Simulation summary

NbWS3Te (P3m1), Sb substituting for Te, under +0.8% of biaxial strain in the (0001) plane (on the ordered crystal's own axes), 1 in 4 by rev-vdW-DF2 => a 3.338 angstrom, unit-cell parameter c 12.52 angstrom, average distance from the dopant site to its 3 nearest neighbors 2.826 angstrom, change in average atomic volume -0.071 %
defect chalcopyrite Hg2SnSe4 (I-4, #82), Li(Hg) (site 2 of 2), 10% Li by r2SCAN => calculated widest band gap in the vicinity of the Fermi level 0.698 eV, calculated HOMO-LUMO energy gap ΔE_HL 0.000 eV
YScFe4 (F-43m, #216), V(Y) (q = 0), 24-atom cell by r2SCAN => density of states within about 0.4 eV of the Fermi energy 0.907 states/eV per atom, spin polarization near the Fermi level -50.37 %, net magnetic moment of the simulation cell (spin only) 30.14 μ_B, largest single-site spin moment (m_max) 2.441 μ_B
ordered CdS0.5Se0.5 (R-3m, #166), (11-20) facet, 4.0 Å film by PBE => ⟨d_NN⟩ 2.539 angstrom, slab thickness between the outermost nuclei 2.532 angstrom, min. internuclear distance 2.512 angstrom
HfSiO4 (I-4m2, #119) by SevenNet-l3i5 (machine-learned potential) => average volume per atom 11.5 Å³ per atom [lab value: HfSiO4 (I41/amd): volume = 10.73 Å³/atom (diffraction)]
W3MoSe6Te2 (P3m1), neutral Se-on-Te antisite (site 1 of 2), 36-atom cell by PBE+D3(BJ) => calculated widest band gap in the vicinity of the Fermi level 0.390 eV, calculated HOMO-LUMO energy gap ΔE_HL 0.390 eV
PbGeBr2I2 (P2/m, #10) by LDA (remark: doubtful) => conduction-band effective mass 0.35 m_e
HfPtSi2 (Pmn21), (010) surface, 5.7 Å film by r2SCAN => density of states within about 0.2 eV of the Fermi energy 0.451 states/eV per atom
LiNO3 (R-3c, #167) by HSE06 => calculated E_gap 5.28 eV
In2CO (R3m, #160), V(C) (q = 0), 28-atom cell by PBE => mean outward displacement of first-shell atoms from the defect site 0.017 angstrom, maximum atomic displacement in the host lattice 0.217 angstrom
Ru2CoPtAl4 (P4/mmm, #123) by r2SCAN => density of states within about 0.2 eV of the Fermi energy 0.356 states/eV per atom
PtPBr (P3m1, #156) by rev-vdW-DF2 => density of states within about 0.4 eV of the Fermi energy 0.180 states/eV per atom
WN (P3m1, #156), V(N) (q = 0), under +1% of biaxial strain in the (0001) plane, 36-atom cell, W-rich by PBEsol => defect formation enthalpy ΔH_f -0.56 eV
GeSi3O8 (Immm), Al substituting for Si (site 1 of 2), 1 in 9 by PBE+D3 => calculated widest band gap in the vicinity of the Fermi level 3.748 eV, calculated HOMO-LUMO energy gap ΔE_HL 0.000 eV
Li2TaNbN4 (C2/m), (010) surface, 7.6 Å film by LDA => E_vac − E_CBM 4.13 eV
ordered Zr0.5Ti0.5Si (Pmn21, #31), N(i) (q = 0), 32-atom cell, from the pure elements by PET-OMat-S (machine-learned potential) => defect formation enthalpy ΔH_f 0.22 eV
NaBiS2 (R-3m), (11-20) surface, 8.0 Å film by PBE+D3(BJ) => ionization potential 4.75 eV
ordered In0.75Ga0.25Sb (P-43m, #215) by r2SCAN => average volume per atom 33.6 Å³ per atom
Ga2AsP (Cm), (010) surface, 5.9 Å film by HSE06@PBE => calculated E_gap 1.57 eV [lab value: bulk Ga2AsP (alloy, F-43m): band gap = 2.0 eV (300 K)]
1T-SnSe2 (P-3m1), sheet, 4 layers by r2SCAN => conduction-band effective mass 0.33 m_e
α-quartz SiO2 (P3121), (0001) surface, 9.1 Å film by HSE06+D3(BJ) => ionization potential 9.59 eV [lab value: SiO2 (amorphous): ionisation energy = 9.4 eV]
ordered Al0.75In0.25 (I4/mmm, #139), (100) facet, 10.5 Å film by LDA (remark: doubtful: it includes the strain energy of another functional's geometry) => surface energy 0.89 J/m^2
Sc2S2Se (I-4m2, #119), (100) facet, 5.7 Å film by r²SCAN+D3(BJ) => ionization potential 5.38 eV
ordered Mg0.4Zn0.6O (R3m, #160) by PBEsol+D3(BJ) (remark: doubtful: it includes the strain energy of another functional's geometry) => ΔE_f -2.00 eV atom⁻¹